First-principles data

## Ba5(BO3)3F (space group Pnma), on the r2SCAN structure
CAM-B3LYP results
computed E_g (direct): 8.78 eV
experiment: optical gap = 5.42 eV (orthorhombic, Sr5(BO3)3F type, single crystal, 80 K, optical absorption)

## hexagonal NbCo3 (space group P6_3mc)
r2SCAN+D4 results
spin magnetic moment μ_S on the niobium atom: 0.30 μ_B
spin magnetic moment μ_S on the cobalt atom: 1.81 μ_B

## monoclinic Ni3Sn4 (space group C2/m)
AM05 results
elastic constant C33: 189 GPa
elastic constant C44: 70.0 GPa
elastic constant C66: 51.3 GPa

## MgSiO3 ilmenite
r2SCANh results
elastic constant C33: 386 GPa
elastic constant C44: 112 GPa
elastic constant C66: 160 GPa
experiment: C33 = 382 GPa (ilmenite structure, 298 K), C44 = 106 GPa (ilmenite structure, 298 K), C66 = 152 GPa (ilmenite, single crystal)

## wakefieldite (YVO4)
revPBE results
highest zone-center phonon frequency with LO-TO splitting: 913 1/cm

## B2 NiAl
vdW-DF2 results
mean atomic volume: 12.7 Å³ per atom
experiment: volume = 11.96 Å³/atom (diffraction)

## ferroelectric LiNbO3
PBE+D3 results
computed electronic band gap: 3.55 eV
experiment: band gap = 4.0 eV (trigonal)

## rhombohedral CdCl2 (space group R-3m)
RPBE results
remark: it relaxed far from the starting structure
lattice parameter a: 3.985 Å
length of lattice vector c: 21.679 Å
experiment: a = 3.854 Å (CdCl2 type)

## witherite (BaCO3)
r2SCANh results
mean atomic volume: 15.2 Å³ per atom
experiment: volume = 15.23 Å³/atom (298 K, diffraction)

## CdCl2-type FeCl2
LAK results
mean atomic volume: 22.4 Å³ per atom
experiment: volume = 21.91 Å³/atom (diffraction)

## spinel LiTi2O4 (space group Fd-3m)
vdW-DF-cx results
lattice parameter a: 8.375 Å
experiment: a = 8.405 Å (spinel, 300 K)

## tetragonal Li2EuGeS4 (space group I-42m)
DFT-PBEsol results
lattice parameter a: 6.491 Å
length of lattice vector c: 7.467 Å
experiment: a = 6.545, c = 7.696 Å